Simulation summary

orthorhombic TaNb₂HfN₄ [Pmm2] | PET-OMAD-S (machine-learned potential) | average volume per atom 10.9 A^3/atom
hexagonal CrCoGe [P6₃/mmc] | DFT (PBEsol) | average volume per atom 11.8 A^3/atom [lab value: volume = 12.43 Å³/atom (300 K, diffraction)]
PtAgCu3 [R3m] | EAM (force field) | average volume per atom 13.5 A^3/atom
rhombohedral Ba₂AuO₂Cl [R-3m] | MACE-MPA-0 (machine-learned potential) | average volume per atom 27.3 A^3/atom
monoclinic Zn₅Se₃STe [Cm], +1% (001) biaxial strain | DFT (PBEsol) | average volume per atom 22.9 A^3/atom
trigonal CuPd [P3m1] | DFT (PBEsol) | average volume per atom 13.1 A^3/atom [lab value: CuPd (Pm-3m): volume = 13.34 Å³/atom (diffraction)]
tetragonal Fe₈Co₂GaSn [I4/mmm] | DFT (PBEsol) | average volume per atom 11.7 A^3/atom
SiP [I4mm] | r²SCAN+rVV10 | average volume per atom 15.9 A^3/atom [lab value: SiP (Cmc21): volume = 20.64 Å³/atom (293 K, diffraction)]
HfZr2TiO8 [Pm], at 1.5 GPa | MACE-MPA-0 (machine-learned potential) | average volume per atom 20.3 A^3/atom
rhombohedral BeZn₄S₃Te₂ [R3m], +1% (10-10) biaxial strain | hybrid DFT (HSE06) | average volume per atom 22.5 A^3/atom
hexagonal ScAgGa [P-6m2] | DFT (PBEsol) | average volume per atom 17.9 A^3/atom
rock-salt GaN [Fm-3m], +4.5% biaxial strain in the (110) plane | r²SCAN+D4 | average volume per atom 10.0 A^3/atom [lab value: unstrained GaN (P63mc): volume = 11.52 Å³/atom (diffraction)]
NiAlGe [F-43m], +1.6% uniaxial strain along [110] | MS-PBEl | average volume per atom 14.7 A^3/atom
trigonal Ti₃TaGe₂ [P-3m1] | optPBE-vdW | average volume per atom 16.1 A^3/atom
Be2SiCN4 [I212121] | DFT (PBEsol) | average volume per atom 7.5 A^3/atom
monoclinic Cu₂Al₂S₃Te [C2], +0.75% (100) biaxial strain | DFT (LDA) | average volume per atom 19.7 A^3/atom
cubic MgY₂O₄ [Fd-3m] | DFT (r2SCAN) | average volume per atom 14.3 A^3/atom
orthorhombic WSi₅C₆ [C222] | DFT (PBEsol) | average volume per atom 10.9 A^3/atom
monoclinic YPb₂ [P2₁/m] | DFT (PBEsol) | average volume per atom 27.5 A^3/atom [lab value: YPb2 (Cmcm): volume = 27.77 Å³/atom (diffraction)]
CdI2-type HfTe₂ | DFT (LDA) | average volume per atom 27.6 A^3/atom
hexagonal BN [P-6m2], -1.5% uniaxial deformation along [1-100] | rev-vdW-DF2 | average volume per atom 8.7 A^3/atom [lab value: unstrained BN (F-43m): volume = 5.91 Å³/atom (diffraction)]
chalcopyrite-type ZnGeP₂, -0.5% (001) biaxial strain | DFT (r2SCAN) | average volume per atom 19.8 A^3/atom [lab value: unstrained ZnGeP2 (I-42d): volume = 20.05 Å³/atom (diffraction)]
Ga3AsSb2 [P3m1] | MACE-MPA-0 (machine-learned potential) | average volume per atom 27.8 A^3/atom
tetragonal Ba₂Ag₂SeTeCl₂ [P4mm] | DFT (PBEsol) | average volume per atom 26.5 A^3/atom
monoclinic MoP₂ [C2/m] | r²SCAN+SOC | average volume per atom 14.6 A^3/atom
tetragonal Fr₂AgScBr₂Cl₄ [I4/mmm] | DFT (PBEsol) | average volume per atom 29.5 A^3/atom
VO₂(R), +1% uniaxial deformation along [110] | DFT (PBEsol) | average volume per atom 9.7 A^3/atom [lab value: unstrained VO2 (P42/mnm): volume = 9.77 Å³/atom (diffraction)]
orthorhombic InAl₃P₂As₂ [Amm2], +3.6% uniaxial deformation along [100] | GFN1-xTB (tight binding) | average volume per atom 22.8 A^3/atom
chalcopyrite CuGaS2 [I-42d], -1% uniaxial strain along [110] | DFT (PBEsol) | average volume per atom 18.2 A^3/atom [lab value: unstrained CuGaS2 (I-42d): volume = 18.72 Å³/atom (diffraction)]
BaGeF6 [Fm-3m] | DFT (r2SCAN) | average volume per atom 21.1 A^3/atom [lab value: BaGeF6 (R-3m): volume = 13.63 Å³/atom (diffraction)]
B1 YAs | LAK | average volume per atom 25.5 A^3/atom [lab value: volume = 24.21 Å³/atom (diffraction)]
Rb6OTe2 [Fm-3m] | MACE-MPA-0 (machine-learned potential) | average volume per atom 39.6 A^3/atom